{"formula": "wurtzite ZnO", "sg": "P63mc", "case": "+1% uniaxial strain along [11-20]", "xc": "GGA-PBEsol", "remark": "without LO-TO splitting", "highest phonon wavenumber at q = 0 (without LO–TO splitting) [cm-1]": 530, "measured": "ZnO (P63mc): highest zone-centre phonon = 552 cm⁻¹ (the silent B1 mode, at 10 K, by inelastic neutron scattering, on a single crystal)"}
{"formula": "Ca2TiSnO6", "sg": "Pmm2", "xc": "HSE", "computed band gap E_g [eV]": 4.4}
{"formula": "fluorite TiO2", "sg": "Fm-3m", "xc": "GGA-PBEsol", "E_f [eV atom⁻¹]": -2.9, "measured": "TiO2 (rutile, P42/mnm): formation enthalpy = -944.75 kJ/mol (298.15 K, oxygen combustion calorimetry)"}
{"formula": "LaPt2GeSi", "sg": "Pmm2", "xc": "GGA-PBE", "DOS within ~0.2 eV of E_F [states/eV per atom]": 0.531}
{"formula": "Ba2ZrTiO6", "sg": "P4/mmm", "xc": "WC", "remark": "doubtful: it includes the strain energy of another functional's geometry", "E_f [eV atom⁻¹]": -3.3}
{"formula": "YCo5", "sg": "P6/mmm", "xc": "GGA-PBEsol", "DOS within ~0.2 eV of E_F [states/eV per atom]": 1.512, "spin polarization near E_F [%]": -78.37, "largest local spin magnetic moment μ_spin [μB]": 1.567, "measured": "ordered moment = 1.74 μB (CaCu5 type, for Co, neutron diffraction)"}
{"formula": "BaSnZr2O6", "sg": "Pmm2", "xc": "DFT-LDA", "remark": "doubtful", "harmonic mean of the directional hole effective masses [mₑ]": 2.969}
{"formula": "InGaAl4Sb6", "sg": "P3m1", "case": "ε_biax = -0.8% in the (0001) plane", "xc": "GGA-PBE", "a [Å]": 4.416, "lattice constant c [Å]": 21.88, "volumetric mass density [g/cc]": 4.596, "average distance from each atom to its closest neighbor [Å]": 2.701, "minimum distance from Sb to its nearest neighbors [Å]": 2.682, "maximum first-shell bond length around antimony [Å]": 2.854}
{"formula": "AgBiO2", "sg": "C2/m", "xc": "GGA-PBEsol", "volume [A^3/atom]": 18}
{"formula": "NiAl5", "sg": "P4/mmm", "xc": "MACE-MPA-0 (machine-learned potential)", "elastic modulus C44 [GPa]": 30.97, "isotropic Poisson ratio (VRH)": 0.349, "isotropic aggregate V_P [km/s]": 6.378, "v_t (polycrystal) [km/s]": 3.068, "Θ_D (elastic) [K]": 416.4}
{"formula": "Li8TiO6", "sg": "R-3", "xc": "SevenNet-0 (machine-learned potential)", "volume [A^3/atom]": 9}
{"formula": "Nb3AsP2", "sg": "Cm", "case": "ε_biax = +1% in the (010) plane", "xc": "r²SCAN", "maximum first-shell bond length around phosphorus [Å]": 2.579, "strain component in the direction normal to (010) [%]": -0.861}
{"formula": "Hf2WC3", "sg": "I4/mmm", "xc": "GGA-PBEsol", "computed band gap E_g [eV]": 0.0}
{"formula": "La3Ti2N3O4", "sg": "I-4m2", "xc": "PET-OMAD-S (machine-learned potential)", "volume [A^3/atom]": 13}
{"formula": "Nb2TiRe", "sg": "P2/m", "case": "+2.4% biaxial strain in the (001) plane", "xc": "GGA-PBEsol", "lowest ω_opt(Γ) (< 0 if imaginary) [cm-1]": 138.7}
{"formula": "TiReS4", "sg": "P-6m2", "case": "at p = 4 GPa", "xc": "rev-vdW-DF2", "volumetric strain [%]": -6.659}